Formula  Symmetry  Functional  ΔE_f [eV atom⁻¹]  experiment
hexagonal WSeS  P-6m2  rev-vdW-DF2  -0.71  -
orthorhombic SrRaSb  Pnma  r2SCAN+rVV10  -0.98  -
monoclinic LiSi2P5  C2/m  r2SCAN+rVV10  -0.25  -
monoclinic Tl2Te3  C2/c  r²SCAN  -0.23  formation enthalpy = -90.2 kJ/mol, or -0.187 eV per atom (at 298 K, by electromotive force measurements)
trigonal Ga2AcH  P3m1  r²SCAN  -0.66  -
rhombohedral Pt2Pr3  R-3  r2SCAN+rVV10  -0.96  -
Sr2RhIr4B4  Fmmm  r²SCAN  -0.65  -
hexagonal YRbTe2  P63/mmc  r2SCAN+rVV10  -1.66  -